DFT results

## ordered BaZr0.5Ti0.5O3 (space group P4/mmm, No. 123), biaxial ε_∥ = +2.4%, (001) plane
HSE06 hybrid DFT results
theoretical E_gap: 3.58 eV
observed: unstrained BaZr0.5Ti0.5O3 (alloy, Pm-3m): band gap = 3.3 eV (diffuse reflectance)

## CrVO4 (space group Imma)
HSE06 hybrid DFT results
theoretical E_gap: 2.98 eV
observed: CrVO4 (phase II): band gap = 2.6 eV

## ordered PbZr0.5Ti0.5O3 (space group P4mm, No. 99)
DFT (PBE) results
low-frequency dielectric constant: 78.5
observed: PbZr0.5Ti0.5O3 (tetragonal perovskite, mainly c-axis oriented, slight rhombohedral content, P4mm): static permittivity = 250 (film, along c, 300 K, LCR meter)

## ordered MgSn0.5Ge0.5O3 (space group R3, No. 146)
rigid-ion Morse (force field) results
elastic stiffness constant C44: 107.9 GPa

## HfZr (space group P-6m2), -4.5% biaxial strain in the (0001) plane
DFT (PBEsol) results
lowest optical phonon frequency at Γ (imaginary shown as negative): 62.55 cm^-1

## crednerite CuMnO2, +5.4% shear deformation between [001] and [010]
PBE+U results
remark: not the ground state
net spin moment: 1.00 μB per atom

## GdY2N3 (space group P-3m1)
DFT-LDA results
maximum local spin moment: 7.080 μ_B

## Au4PbSnP4 (space group Amm2, No. 38), external pressure of 1 GPa
r2SCAN meta-GGA results
total density of states (TDOS) at E_F: 0.318 states/eV per atom

## ordered GeZr0.5Ti0.5O3 (space group I4mm, No. 107)
DFT-LDA results
remark: doubtful: it includes the strain energy of another functional's geometry
formation energy per atom: -2.47 eV per atom

## NbMoAs4 (space group Cm, No. 8)
WC results
DOS within ~0.2 eV of E_F: 0.489 states/eV per atom

## CaCN2 (space group R-3m, No. 166), +1.5% shear deformation between [0001] and [1-100]
GLLB-SC results
reciprocal of the direction-averaged inverse hole effective mass: 1.275 m0

## ordered Mg0.5Cd0.5Se (space group R3m, No. 160)
DFT (PBE) results
density: 4.315 g/cm^3
mean nearest-neighbor separation: 2.625 Å
unit cell dimension a: 4.315 Å
c lattice constant: 42.20 Å
mean bond length between the Se site and its 4 nearest neighbours: 2.641 Å

## NaZn2BO3F2 (space group R32, No. 155), external pressure of 5 GPa
r2SCAN meta-GGA results
theoretical E_gap: 3.64 eV

## Ta2O5 (space group Pbam, No. 55)
DFT (PBE) results
formation energy per atom: -2.78 eV per atom
observed: Ta2O5 (phase not stated): formation enthalpy = -488.8 kcal/mol (298 K, combustion calorimetry)

## MoVS4 (space group P-3m1, No. 164), uniaxial strain ε = -0.5% along [1-100]
DFT-LDA results
net spin moment: 0.00 μB per atom

## Ru2Co2PtAl5 (space group P4mm, No. 99)
MACE-MPA-0 (machine-learned potential) results
mean atomic volume: 13.0 Å³/atom

## LiNbS2 (space group P-6m2, No. 187), biaxial ε_∥ = -1.5%, (0001) plane
DFT (PBE) results
mean atomic volume: 16.1 Å³/atom
observed: unstrained LiNbS2 (P63/mmc): volume = 15.49 Å³/atom (diffraction)

## Ge2Sb2Se2Te3 (space group Cm, No. 8), uniaxial strain ε = +1% along [100]
r2SCAN meta-GGA results
elastic strain energy: 0.316 meV per atom
axial stress under uniaxial loading (tensile positive): 0.396 GPa

## ordered W0.5Mo0.5N (space group P-6m2, No. 187)
BLYP results
mean atomic volume: 10.7 Å³/atom

## ordered NaCl0.5Br0.5 (space group R-3m, No. 166)
DFT (PBEsol) results
density: 2.803 g/cm^3
mean nearest-neighbor separation: 2.856 Å
unit cell dimension a: 4.072 Å
c lattice constant: 19.97 Å
mean bond length between the Na site and its 6 nearest neighbours: 2.881 Å

## DyMnSi (space group Pnma)
DFT (PBE) results
net spin moment: 2.32 μB per atom

## MnP-type PtGe, uniaxial strain ε = -2% along [010]
DFT (PBEsol) results
DOS within ~0.2 eV of E_F: 0.238 states/eV per atom
elastic strain energy: 1.878 meV per atom
axial stress under uniaxial loading (tensile positive): -1.982 GPa

## Cr3CoS4Br4, two-dimensional crystal, +1.2% uniaxial strain along the shortest lattice vector
DFT (PBE) results
maximum local spin moment: 2.859 μ_B
elastic strain energy: 1.228 meV per atom
in-plane uniaxial stress (+ tensile, − compressive): 1.179 N/m

## SrSnNbTiO6 (space group F-43m, No. 216)
CHGNet 0.3.0 (machine-learned potential) results
mean atomic volume: 13.0 Å³/atom